Computed values

GdPt2 (Fd-3m) / rVV10 / formation energy: -1.08 eV/atom [experiment: formation enthalpy = -299.9 kJ/mol, or -1.036 eV/atom (powder, direct synthesis calorimetry)]
tetragonal dimanganese boride (No. 140) / AM05 / formation energy: -0.52 eV/atom [experiment: formation enthalpy = -91.6 kJ/mol, or -0.316 eV/atom (tetragonal, 298 K)]
C14 Laves phase NbFe2 (P63/mmc) / MS2 / formation energy: -0.10 eV/atom [experiment: formation enthalpy = -14.7 kcal/mol (298 K)]
CsGdHgSe3 (No. 63) / AM05 / formation energy: -1.26 eV/atom
calcium subnitride (No. 166) / PBE0 / formation energy: -0.74 eV/atom
Li2ZnSnSe4 (Pc) / vdW-DF-cx / formation energy: -0.77 eV/atom
CaMn2O4 (No. 57) / HSEsol / formation energy: -2.41 eV/atom
alpha-Fe2O3 (R-3c) / rVV10 / formation energy: -1.45 eV/atom [experiment: formation enthalpy = -824.2 kJ/mol, or -1.708 eV/atom (α, 298 K)]
dirubidium carbonate (No. 14) / MACE-MPA-0 (a learned potential that was trained on PBE), at its own relaxed structure and not DFT's / formation energy: -1.70 eV/atom [experiment: formation enthalpy = -270.2 kcal/mol]
D023 ZrAl3 (I4/mmm) / revPBE+D3 / formation energy: -0.52 eV/atom [experiment: formation enthalpy = -206 kJ/mol (at 298 K, by solution calorimetry)]
tungsten(VI) oxytetrachloride (No. 79) / r2SCANh / formation energy: -1.36 eV/atom [experiment: formation enthalpy = -671 kJ/mol, or -1.16 eV/atom (298 K)]
A15 trimolybdenum silicide / r²SCAN / formation energy: -0.33 eV/atom [experiment: formation enthalpy = -125 kJ/mol (give or take 0.016, at 298 K, by combustion calorimetry)]
KH3Se2O6 (Pbcn) / HSE / formation energy: -1.05 eV/atom [experiment: formation enthalpy = -1329.1 kJ/mol (polycrystal, 298.15 K, solution calorimetry)]
O3-lithium cobaltate / RPBE / formation energy: -1.33 eV/atom [experiment: formation enthalpy = -678.1 kJ/mol (powder, 298 K, high-temperature oxide melt drop solution calorimetry)]
orthorhombic perovskite lanthanum scandium oxide / revPBE+D3 / formation energy: -3.54 eV/atom
Nb3Se5Cl7 (No. 11) / MS2 / formation energy: -1.08 eV/atom
α-ditantalum carbide (No. 164) / vdW-DF2 / formation energy: -0.48 eV/atom [experiment: formation enthalpy = -197.6 kJ/mol, or -0.6827 eV/atom (α, hexagonal, 298 K)]
Ag2Nb(S2)(P2S6) (No. 62) / BEEF-vdW / formation energy: -0.40 eV/atom
zircon gadolinium orthovanadate / revPBE+D3 / formation energy: -2.90 eV/atom
YGa2 (P6/mmm) / r2SCAN0 / formation energy: -0.81 eV/atom [experiment: formation enthalpy = -204 kJ/mol (give or take 0.024, by direct synthesis calorimetry)]
manganese dibromide (No. 164) / optB88-vdW / formation energy: -0.83 eV/atom [experiment: formation enthalpy = -384.9 kJ/mol (hexagonal, 298 K)]
rhombohedral perovskite lanthanum aluminum oxide / HSE06+D3 / formation energy: -3.58 eV/atom [experiment: formation enthalpy = -3.7345 eV/atom (perovskite, 298 K)]
Cu2NiSn (No. 225) / PET-OMat (a learned potential that was trained on PBE), at its own relaxed structure and not DFT's / formation energy: 0.03 eV/atom [experiment: Cu2NiSn (alloy, Fm-3m): formation enthalpy = -56.39 kJ/mol (298 K, tin solution drop calorimetry)]
barite-type lead sulphate / revPBE / formation energy: -1.28 eV/atom [experiment: formation enthalpy = -918.4 kJ/mol (BaSO4 type, 298 K)]
rhombohedral BiI3 (R-3) / BLYP (remark: it relaxed far from the starting structure) / formation energy: -0.49 eV/atom [experiment: formation enthalpy = -150 kJ/mol (298 K)]
iridium(IV) selenide (No. 62) / r2SCANh / formation energy: -0.47 eV/atom
alpha-aluminium oxide (No. 167) / GGA-PBEsol / formation energy: -3.10 eV/atom [experiment: formation enthalpy = -1674 kJ/mol (Cr2O3 type, 298 K)]
monoclinic double perovskite strontium yttrium niobate / r2SCAN+rVV10 / formation energy: -3.45 eV/atom
potassium triniobate (No. 63) / r2SCAN+D3 / formation energy: -2.85 eV/atom
cubic perovskite potassium manganese trifluoride (No. 221) / GGA-PBEsol / formation energy: -2.50 eV/atom
AgVO2(IO3)2 (Pccn) / BLYP (remark: it relaxed far from the starting structure) / formation energy: -0.82 eV/atom
chalcopyrite silver aluminium telluride / GGA-PBE / formation energy: -0.36 eV/atom